| Formula | Space group | System | Functional | Remark | Result | experiment |
|---|---|---|---|---|---|---|
| CrFeBr6 | - | nanosheet | HSE | - | calculated band gap 2.46 eV | - |
| CuVSiO4 | Cmcm | - | PBE+U | - | volume 10.6 Å³ per atom | - |
| Ba2AgSb | Fm-3m | +1% biaxial strain in (110), no Poisson relaxation | GGA-PBE | - | calculated smallest direct gap 0.630 eV | - |
| trigonal Se | P3121 | +2% uniaxial strain along [11-20], other dimensions held | LDA | doubtful: it relaxed to a cell whose proportions differ from the given one's by over 8% | mean electron mass 0.06 electron masses | - |
| W3Pt | Pm-3m | - | SevenNet-l3i5 (machine-learned potential) | - | shear modulus (Hill average) 64.73 GPa; Young's modulus (Hill average) 181.3 GPa; elastic constant C11 339.0 GPa; elastic constant C12 284.5 GPa; elastic constant C44 114.0 GPa; Poisson's ratio (Hill average) 0.400 | - |
| CaZrPd4Bi2 | R-3m | +1.5% (0001) biaxial strain | LDA | - | density of states within about 0.2 eV of the Fermi level 0.270 states/eV per atom | - |
| Pb6Sn2Se3Te5 | Amm2 | -1% biaxial strain in the (001) plane | GGA-PBEsol | - | longest distance from Se to its first shell of neighbours 3.112 Å; strain normal to the (001) plane 0.113 % | - |
| LaYScAlO6 | R3 | +1.6% (10-10) biaxial strain | r²SCAN | - | lattice constant c 13.55 Å; density 5.462 g/cm³; mean distance to the nearest neighbour 2.018 Å; shortest distance from O to its first shell of neighbours 1.904 Å; longest distance from O to its first shell of neighbours 2.299 Å; strain normal to the (10-10) plane -1.027 % | - |
| SnGeO4 | I4_1/a | - | GGA-PBEsol | - | volume 10.4 Å³ per atom | - |
| ScPb2BiO6 | Fm-3m | - | HSE | - | calculated band gap 3.25 eV | - |
| KTaO3 | Pm-3m | - | r²SCAN | - | calculated band gap 2.63 eV | band gap = 3.5 eV (n-type) |
| NbWTe4 | - | sheet, +1% uniaxial strain along a shortest lattice vector | LDA | doubtful: the average over energy may be far from the value at the Fermi level itself, and can even change the other way | density of states within about 0.2 eV of the Fermi level 0.678 states/eV per atom | - |
| Au2Ag3In5Sn2 | Cm | +2% biaxial strain in (001), no Poisson relaxation | GGA-PBEsol | - | mean distance to the nearest neighbour 2.872 Å; shortest distance from Sn to its first shell of neighbours 2.907 Å; longest distance from Sn to its first shell of neighbours 3.594 Å | - |
| Al2TaNbN4O2 | P1 | -2.4% axial strain in the [100] direction | GGA-PBE | - | calculated band gap 2.91 eV | - |
| Ca5Mn17Sn8 | Amm2 | - | GGA-PBE | - | volume 19.5 Å³ per atom | - |
| HfTaTiVSi8 | Cm | +2% axial strain in the [010] direction | MACE-MPA-0 (machine-learned potential) | - | volume 14.7 Å³ per atom | - |
| NbZr2GeO8 | P-4m2 | - | MACE-MPA-0 (machine-learned potential) | - | lowest optical phonon at the zone centre (negative if imaginary) -66.36 cm⁻¹ | - |
| 3C-SiC | F-43m | - | optB88-vdW | without LO-TO splitting | top optical phonon 779 cm⁻¹ | highest zone-centre phonon = 797.5 cm⁻¹ (3C (zinc blende), 292 K, FTIR reflectance) |
| Mn2TlO4 | Pnma | - | PBE+U | - | net moment 1.00 μB per atom | - |
| Mo3SnS8 | Imm2 | +0.75% (010) biaxial strain | PBE+D3(BJ) | - | lattice constant a 3.251 Å; lattice constant b 23.74 Å; lattice constant c 5.840 Å; density 4.885 g/cm³; mean distance to the nearest neighbour 2.430 Å; shortest distance from S to its first shell of neighbours 2.407 Å | - |
| CdI2-type PtSe2 | - | - | LDA | - | density of states at the Fermi level 0.272 states/eV per atom; mean Fermi velocity 4.141 10⁵ m/s | - |
| TlSe-type InGaSe2 | - | -4.5% biaxial strain in (100), no Poisson relaxation | LDA | - | calculated band gap 0.00 eV | - |
| CuSnF6 | R-3 | - | PET-OMat-S (machine-learned potential) | - | volume 14.0 Å³ per atom | volume = 13.12 Å³/atom (diffraction) |
| InGa6AlN8 | P-42m | -2.4% (001) biaxial strain | GGA-PBE | - | lattice constant a 4.483 Å; lattice constant c 9.401 Å; density 5.908 g/cm³; mean distance to the nearest neighbour 1.950 Å; shortest distance from N to its first shell of neighbours 1.896 Å; longest distance from N to its first shell of neighbours 2.119 Å | - |
| LiZn3 | Fm-3m | - | PET-OMAD-S (machine-learned potential) | - | volume 13.4 Å³ per atom | - |
| Bi2Se | P-3m1 | +1.2% uniaxial strain along [11-20] | GFN1-xTB (tight binding) | doubtful: it relaxed to a cell whose proportions differ from the given one's by over 8% | volume 29.0 Å³ per atom | - |
| Nb4V2As5 | Ibam | - | GGA-PBE | - | net moment 0.00 μB per atom | - |
| PdPtGe2 | P4mm | initial symmetry Pmm2 | GGA-PBE | - | density of states at the Fermi level 0.161 states/eV per atom; mean Fermi velocity 9.495 10⁵ m/s; energy relative to the P4mm structure 0.00 meV/atom | - |
| MgTi2S2Se2 | C2/m | - | GGA-PBEsol | - | mean distance from the Mg site to its 6 nearest neighbours 2.594 Å | - |
| Ni4SiGe3 | Cm | under uniaxial strain of -2.4% in the [100] direction, other dimensions fixed | optB88-vdW | - | calculated band gap 0.00 eV | - |
| ZnCdSeTe | Pmm2 | -1% axial strain in the [010] direction | GGA-PBEsol | - | hole mass (harmonic mean over directions) 0.157 m_e; energy relative to the unstrained cell 0.533 meV/atom; uniaxial stress, positive in tension -0.565 GPa | - |
| fluorite CaF2 | - | -1% (001) biaxial strain | GGA-PBE | - | volume 13.8 Å³ per atom | unstrained CaF2 (Fm-3m): volume = 13.59 Å³/atom (diffraction) |